Calculated properties

TiHfPb₂O₆ (Pmm2, no. 25), +2.4% equibiaxial strain in (001) | PET-MAD-S 1.6+D3(BJ) (machine-learned potential) | atomic volume: 13.8 Å³/atom
VTaLi₂Se₆ (R3, no. 146) | PET-OMAD-S (machine-learned potential) | atomic volume: 20.3 Å³/atom
wurtzite ZnS (P63mc) | DFT-LDA | atomic volume: 18.5 Å³/atom [expt.: volume 19.81 Å³/atom (diffraction)]
Hf3Ge3N8 (R-3m) | DFT (PBEsol) | atomic volume: 11.6 Å³/atom
Sn₃Ge₄Si₅ (P3m1, no. 156), -1.5% equibiaxial strain in (0001) | DFT (PBEsol) | atomic volume: 23.7 Å³/atom
Mn₂Na₂PAs (P4mm, no. 99), FM spin arrangement | DFT (PBEsol) | atomic volume: 16.8 Å³/atom
SnSi₇C₈ (P3m1, no. 156), +1.6% equibiaxial strain in (0001) | GFN1-xTB (tight binding) | atomic volume: 11.8 Å³/atom
AuCuBrI (Pmm2, no. 25) | PET-OMat-S (machine-learned potential) | atomic volume: 29.1 Å³/atom
CrAgSeTe (R3m, no. 160), -3% equibiaxial strain in (0001) | DFT (PBEsol) | atomic volume: 25.9 Å³/atom
SnGeO₄ (Cmmm, no. 65) | DFT (PBEsol) | atomic volume: 10.8 Å³/atom
ZrHf₇N₈ (P6̄m2, no. 187), -1% equibiaxial strain in (101̄0) | DFT (PBEsol) | atomic volume: 11.2 Å³/atom
rutile SnO2 (P42/mnm), -0.75% biaxial strain in the (110) plane | DFT (PBEsol) | atomic volume: 12.1 Å³/atom [expt.: unstrained SnO2 (P42/mnm): volume 11.97 Å³/atom (diffraction)]
TaVO5 (I4mm), at 20 GPa | DFT (PBEsol) | atomic volume: 13.4 Å³/atom [expt.: TaVO5 (Pnma) at ambient pressure: volume 16.19 Å³/atom (diffraction)]
In2Al4NSb5 (P3m1) | DFT (PBEsol) | atomic volume: 27.6 Å³/atom
AlPt₃Na (P6/mmm, no. 191), -2% uniaxial strain parallel to [0001] | PET-OMAD-S (machine-learned potential) | atomic volume: 16.7 Å³/atom
Zr2AlN (P63/mmc), +1.6% biaxial strain in the (0001) plane | PET-MAD-S 1.6 (machine-learned potential) | atomic volume: 16.8 Å³/atom
CrHf₃N₄ (Pm3̄m, no. 221) | r2SCAN meta-GGA | atomic volume: 11.1 Å³/atom
Ga₃AlAs₂Bi₂ (Cm, no. 8) | PET-OMat-S (machine-learned potential) | atomic volume: 28.4 Å³/atom
HfZr2NbO8 (Amm2) | DFT (PBE) | atomic volume: 11.3 Å³/atom
rocksalt CdTe (Fm3̄m, no. 225) | PW91 | atomic volume: 28.4 Å³/atom [expt.: CdTe (F-43m): volume 34.01 Å³/atom (diffraction)]
beta′-AgMg | PET-OMat-S (machine-learned potential) | atomic volume: 18.5 Å³/atom [expt.: volume 18.00 Å³/atom (diffraction)]
Mn₂Ag₄O₅ (Fddd, no. 70) | PBE+U | atomic volume: 13.6 Å³/atom
SbScSe₂Te (R3m, no. 160) | PET-OMAD-S+D3(BJ) (machine-learned potential) | atomic volume: 24.6 Å³/atom
Ag₃Pd (I4/mmm, no. 139) | PET-OMat-S (machine-learned potential) | atomic volume: 17.1 Å³/atom
Hf4S7Se (P3m1) | PBE+D3(BJ) | atomic volume: 21.9 Å³/atom
TiSi2O6 (C2), -1.6% biaxial strain in the (001) plane | PET-MAD-S 1.6 (machine-learned potential) | atomic volume: 14.0 Å³/atom
Fe3CoPd4Ni4 (Pmm2), -0.8% biaxial strain in the (001) plane | MACE-MPA-0 (machine-learned potential) | atomic volume: 12.8 Å³/atom
TiZrSn₂O₆ (P4mm, no. 99) | revTPSS | atomic volume: 13.5 Å³/atom
fluorite-type Al₂Pt, +2% equibiaxial strain in (001) | MEAM (force field) | atomic volume: 17.6 Å³/atom [expt.: unstrained Al2Pt (Fm-3m): volume 17.20 Å³/atom (diffraction)]
PbZrBa₂O₆ (Fm3̄m, no. 225) | DFT (PBEsol) | atomic volume: 15.1 Å³/atom
ZnYPO (R3̄m, no. 166), +1.6% equibiaxial strain in (101̄0) | DFT (PBEsol) | atomic volume: 16.4 Å³/atom
CrRuCN (P6₃mc, no. 186), under 7.5 GPa | r2SCAN meta-GGA | atomic volume: 8.9 Å³/atom